Crystal & Symmetry & System & Theory & Remark & Result & lab value \\
\hline
Fe7Mn & Cmmm & - & PET-OMat-S (machine-learned potential) & - & formation energy per atom 0.02 eV/atom & - \\
chalcopyrite magnesium silicon nitride & I-42d & - & PBEsol & - & lowest q = 0 optical phonon frequency ν_opt (minus sign if imaginary) 292.1 1/cm; one-third of the trace of the high-frequency dielectric tensor 4.482; mean long-wavelength refractive index 2.117; double refraction (ne − no) 0.077 & - \\
YHf2TaO8 & I-4 & - & SCAN & - & calculated energy band gap 4.30 eV & - \\
VZr2N3 & I4/mmm & on the lattice of HfZr2N3 & WC & - & N(E) within ~0.2 eV of EF 0.538 states/eV per atom; spin polarization ratio near the Fermi energy 37.87 %; maximum spin magnetic moment on a single atom 1.587 Bohr magnetons & - \\
ScSbGe2Te2 & P4mm & biaxial ε∥ = +1%, (001) plane & PET-MAD-S 1.6 (machine-learned potential) & - & V/N 24.2 Å³/atom & - \\
Ga2LuAlO6 & R3 & uniaxial [0001] strain of +2% & SevenNet-l3i5 (machine-learned potential) & - & V/N 10.6 Å³/atom & - \\
In4P3As & Pm & - & GW (G0W0@PBEsol) & - & calculated energy band gap 0.79 eV & - \\
TiSTe & P-6m2 & - & PBE+D3(BJ) & - & formation energy per atom -0.90 eV/atom & - \\
Cr2WMoN4 & P-3m1 & P3m1 order with 18% unlike pairs & PBE & - & V/N 9.2 Å³/atom & - \\
bismuth(III) telluride & - & 2D sheet & HSE06@PBE & - & calculated direct band gap 1.771 eV & - \\
lonsdaleite (carbon) & P6_3/mmc & under 4 GPa & LDA & - & calculated direct band gap 5.014 eV & C (diamond, Fd-3m) at ambient pressure: smallest direct gap = 7.12 eV (single crystal, 133 K, reflectance) \\
MoGa & P213 & on the lattice of MoSi & r²SCAN & - & average nearest-neighbour interatomic distance 2.481 angstrom; average of the 13 shortest interatomic distances from the Ga site 2.787 angstrom & - \\
Ni2AgSn & Fm-3m & +2.4% biaxial strain in the (111) plane, other dimensions held & optB88-vdW & doubtful: it includes the strain energy of another functional's geometry & elastic strain energy 2.632 meV atom⁻¹ & - \\
PbSb2Te4 & - & 2D sheet & PBEsol & - & me* 0.09 mₑ & - \\
K4ZnBiAs & R3m & biaxial ε∥ = +1%, (10-10) plane & HSE06@PBE & - & calculated energy band gap 0.92 eV & - \\
Sn2VMn3O8 & C2/m & - & PBE+U & - & a-axis lattice constant 20.55 angstrom; cell length b 6.609 angstrom; cell parameter along the c axis 5.480 angstrom; lattice angle β of the conventional cell 100.8 degrees & - \\
Al5B2P7 & Imm2 & biaxial ε∥ = +1.5%, (001) plane & PET-OMat-S+D3(BJ) (machine-learned potential) & - & V/N 17.7 Å³/atom & - \\
dichromium triselenide & R-3 & using the Cr2S3 cell parameters & LDA & - & average nearest-neighbour interatomic distance 2.325 angstrom; average of the 4 shortest interatomic distances from the Se site 2.364 angstrom & - \\
δ-molybdenum mononitride & P6_3mc & biaxial ε∥ = +0.5%, (0001) plane & PBE & - & N(E) within ~0.4 eV of EF 0.406 states/eV per atom; elastic strain energy 0.912 meV atom⁻¹; mean in-plane stress σ∥ (positive = tensile) 2.821 GPa & - \\
W5Ge3Si7 & Fmm2 & - & PET-MAD-S 1.6 (machine-learned potential) & - & incompressibility 192 GPa & - \\
SnGeO4 & I4_1/a & - & PBEsol & without LO-TO splitting & highest-frequency Γ mode without LO–TO splitting 766 1/cm & - \\
B1 vanadium monocarbide & - & - & PBEsol & - & V/N 8.8 Å³/atom & volume = 9.14 Å³/atom (diffraction) \\
NaEuSn & P6_3mc & - & PBE+U & - & maximum spin magnetic moment on a single atom 6.780 Bohr magnetons & - \\
AlBN2 & P-6m2 & - & GW (G0W0@PBE) & - & calculated direct band gap 3.751 eV & - \\